Computed values

When HfZrSe3Te in P3m1 (-0.5% biaxial strain in the (0001) plane) is calculated with r2SCAN+D3(BJ), the unit-cell parameter a is 3.796 Å, the cell length c is 12.71 Å, the mass per unit volume is 6.641 g/cm^3, the average distance from each atom to its closest neighbor is 2.707 Å, the smallest first-neighbour distance of selenium is 2.646 Å and the distance from Se to its farthest first-shell neighbor is 2.694 Å.
Experimentally, BaTiO3 (cubic perovskite, Pm-3m) at ambient pressure has a = 4.006 Å (ceramic, powder XRD Rietveld). Experimentally, BaTiO3 (cubic, Pm-3m) at ambient pressure has a density of 6.02 g/cm³. When cubic perovskite BaTiO3 (at p = 4 GPa) is calculated with DFT (PBE), the unit-cell parameter a is 4.002 Å, the mass per unit volume is 6.043 g/cm^3, the average distance from each atom to its closest neighbor is 2.167 Å, the smallest first-neighbour distance of barium is 2.830 Å, the distance from Ba to its farthest first-shell neighbor is 2.830 Å and the volume strain εV is -2.321 %.
When tetragonal Pb5SSeTe3 in I4mm (+1.6% axial strain in the [001] direction) is calculated with DFT (PBE), the unit-cell parameter a is 4.527 Å, the cell length c is 32.46 Å, the mass per unit volume is 7.636 g/cm^3, the average distance from each atom to its closest neighbor is 3.045 Å, the smallest first-neighbour distance of selenium is 2.919 Å and the distance from Se to its farthest first-shell neighbor is 3.435 Å.
We ran DFT (PBEsol) on Cu3In5Sn3Sb in Amm2 and found that its unit-cell parameter a is 4.491 Å, its unit-cell parameter b is 9.299 Å, its cell length c is 13.38 Å, its mass per unit volume is 7.387 g/cm^3, its average distance from each atom to its closest neighbor is 2.730 Å and its smallest first-neighbour distance of indium is 2.666 Å.
When rhombohedral Mg3ZnO4 in R-3m (+0.5% axial strain in the [0001] direction) is calculated with DFT (PBE), the unit-cell parameter a is 3.022 Å, the cell length c is 29.73 Å, the mass per unit volume is 4.286 g/cm^3, the average distance from each atom to its closest neighbor is 2.131 Å, the smallest first-neighbour distance of oxygen is 2.119 Å and the distance from O to its farthest first-shell neighbor is 2.168 Å.
In the lab, Li2MnO2 (P-3m1) shows a = 3.195, c = 5.303 Å (diffraction). When 1T-Li2MnO2 is calculated with DFT (PBEsol), the unit-cell parameter a is 3.169 Å, the cell length c is 5.234 Å, the mass per unit volume is 3.678 g/cm^3 and the average distance from each atom to its closest neighbor is 1.997 Å.
When hexagonal Ge3Si3N8 in P-6 (+1.5% biaxial strain parallel to (0001)) is calculated with DFT (PBEsol), the unit-cell parameter a is 7.951 Å, the cell length c is 2.976 Å, the mass per unit volume is 4.221 g/cm^3, the average distance from each atom to its closest neighbor is 1.778 Å, the smallest first-neighbour distance of silicon is 1.753 Å and the distance from Si to its farthest first-shell neighbor is 1.762 Å.
When monoclinic PbSiCl6 in C2 (+1.2% axial strain in the [100] direction) is calculated with PBE+D3(BJ), the unit-cell parameter a is 6.765 Å, the unit-cell parameter b is 11.90 Å, the cell length c is 6.094 Å, the mass per unit volume is 3.302 g/cm^3, the average distance from each atom to its closest neighbor is 2.312 Å and the smallest first-neighbour distance of chlorine is 2.213 Å.
When a two-dimensional crystal of ZrPb3S8 is calculated with DFT (PBE), the unit-cell parameter a is 3.784 Å, the unit-cell parameter b is 13.33 Å, the average distance from each atom to its closest neighbor is 2.647 Å and the z_max − z_min of the atomic positions is 3.138 Å.
When monoclinic Zr2TiMoSe8 in P2/m (-1.5% axial strain in the [010] direction) is calculated with PBE+D3(BJ), the unit-cell parameter a is 6.168 Å, the unit-cell parameter b is 3.497 Å, the cell length c is 12.01 Å, the mass per unit volume is 6.142 g/cm^3, the average distance from each atom to its closest neighbor is 2.583 Å and the smallest first-neighbour distance of selenium is 2.550 Å.
In experiments on CaV2O6 (C2/m), a = 10.063, b = 3.674, c = 7.04 Å (powder, synchrotron X-ray diffraction, on the paper's own axes). When monoclinic CaV2O6 in C2/m (at p = 1.5 GPa) is calculated with DFT (PBE), the unit-cell parameter a is 10.11 Å, the unit-cell parameter b is 3.652 Å, the cell length c is 7.189 Å, the mass per unit volume is 3.067 g/cm^3, the average distance from each atom to its closest neighbor is 1.788 Å and the smallest first-neighbour distance of calcium is 2.330 Å.
We ran DFT (PBE) on Cu2PbTiO4 in I-4m2 (at 10 GPa) and found that its unit-cell parameter a is 4.116 Å, its cell length c is 11.57 Å, its mass per unit volume is 7.562 g/cm^3, its average distance from each atom to its closest neighbor is 2.059 Å, its smallest first-neighbour distance of oxygen is 1.913 Å and its distance from O to its farthest first-shell neighbor is 2.059 Å.